Computed values

We ran TM on SrCu3O4 in Cmmm (uniaxial ε_[010] = -1.5%, ε⊥ = 0) and found that its net magnetic moment is 0.0 μB/atom. We ran DFT (r2SCAN) on Ba2CaAu in P4/mmm (keeping the Ba2SrAu lattice) and found that its phonon-limited resistivity at 300 K is 38 μΩ cm. When 2H-YCuO2 is calculated with SCAN+rVV10, the volume is 15 Å³/atom. When Ba2ZrSnO6 in Fm-3m is calculated with rVV10 (remark: doubtful: the cell and its end members may not have kept one structure), the energy of mixing from BaZrO3 and BaSnO3 in the I4/mcm structure is -26.61 meV/atom. When HfTaNb7 in Cm is calculated with hybrid DFT (HSE06), the volume is 18 Å³/atom. We ran WC on CaNiC in P42/mmc (on the lattice of CaNiN) (remark: without LO-TO splitting) and found that its highest zone-center phonon frequency is 930 cm-1. When LaNiCu2 in R3m is calculated with WC, the density of states within about 0.2 eV of the Fermi level is 0.523 states/eV per atom and the mean Fermi velocity is 3.680 10⁵ m/s. We ran r2SCAN+D3(BJ)-ATM on BaPtAs2O8 in C2/m and found that its mean electronic relative permittivity is 3.802 and its long-wavelength refractive index (mean over directions) is 1.950. When zinc-blende gallium phosphide in F-43m is calculated with MS-PBEl, the volume is 21 Å³/atom. Measurements on it find a volume of 20.24 Å³/atom (diffraction). When Ni3In in P63/mmc is calculated with DFT (PBEsol), the lowest optical phonon at the zone centre (negative if imaginary) is 87.05 cm⁻¹. When RbAlPH in P6_3mc (-1.5% isotropic strain within the (0001) plane) is calculated with DFT (r2SCAN), the lowest optical phonon at the zone centre (negative if imaginary) is 63.60 cm⁻¹. We ran r2SCAN+rVV10 on W2TiMoTe8 in P-6m2 (+1.5% uniaxial strain along [11-20], other dimensions held) (remark: without LO-TO splitting) and found that its highest zone-center phonon frequency is 296 cm-1.